Calculated properties

| formula | symmetry | case | method | remark | result | experiment |
|---|---|---|---|---|---|---|
| FeS | - | Li substituting for Fe in a sheet, 5.56% Li | LDA | - | average DOS within approximately ±0.4 eV of the Fermi level 0.529 states/eV per atom | - |
| scheelite-type hafnium germanate | - | Hf_Ge⁰, calculated in a cell of 24 atoms | PBE | - | average outward displacement of the defect's nearest neighbors 0.172 Å; maximum host-atom displacement Δr_max 0.177 Å | - |
| monoclinic strontium zinc tungstate | - | (010) slab, thickness t = 8.4 Å | PBEsol | - | average nearest-neighbour interatomic distance 1.975 Å; film thickness measured between the outermost atomic centers 7.988 Å; minimum nearest-neighbour distance 1.779 Å | - |
| vacancy-ordered double perovskite Cs2PtCl6 | Fm-3m | - | PBEsol | - | V/N 29.4 Å³/atom | volume 29.35 Å³/atom (diffraction) |
| Ag4Ga4S6TeSe | P1 | - | PET-OMat-S (machine-learned potential) | - | V/N 23.6 Å³/atom | - |
| Co | Fm-3m | (111) surface, 8.1 Å film | PBEsol | doubtful: it includes the strain energy of another functional's geometry | γ_surf 2.39 J/m2 | Co (Fm-3m): mean surface energy 1.95 J/m² (solid at melting point) |
| tetragonal In2GaSb3 | I-4m2, #119 | (100) slab, thickness t = 4.5 Å | PET-OMat-S+D3(BJ) (machine-learned potential) | - | γ_surf 0.50 J/m2 | - |
| rhombohedral ScInGa2O6 | R3, #146 | - | MACE-MPA-0+D3(BJ) (machine-learned potential) | - | bulk elastic modulus 169 GPa | - |
| orthorhombic Ti3C2N | Immm, #71 | - | PET-OMAD-S (machine-learned potential) | - | V/N 9.7 Å³/atom | - |
| rhombohedral Hf4TiN5 | R-3m, #166 | C_N (site 3 of 3), 20% C-doped | LDA | - | average DOS within approximately ±0.4 eV of the Fermi level 0.304 states/eV per atom | - |
| tetragonal cadmium thioaluminate (CdAl2S4) | I4_1/amd, #141 | P_S, 1 in every 16 substituted | MACE-MPA-0 (machine-learned potential) | - | substitution energy 1.77 eV | - |
| orthorhombic Sn3WO8 | Immm, #71 | - | r2SCAN | - | average DOS within approximately ±0.4 eV of the Fermi level 0.205 states/eV per atom; highest Γ-point phonon frequency of the simulation cell 715.7 cm-1 | - |
| monoclinic In2B3AlAs6 | Cm, #8 | - | PBEsol | - | calculated E_gap 0.00 eV | - |
| AlB2P2As | Imm2 | - | PBEsol | - | lattice parameter a 3.413 Å; b 3.436 Å; c 15.26 Å | - |
| CsCl-type YCu | - | La_Y, 3.7% La-doped | PBEsol | - | lattice parameter a 3.425 Å; average distance from the impurity site to the 8 nearest atoms 3.040 Å; relative variation of the volume per atom 0.178 % | - |
| CaSb2 | P21/m | (010) surface, 6.4 Å film | PBE | - | workfunction 3.98 eV | - |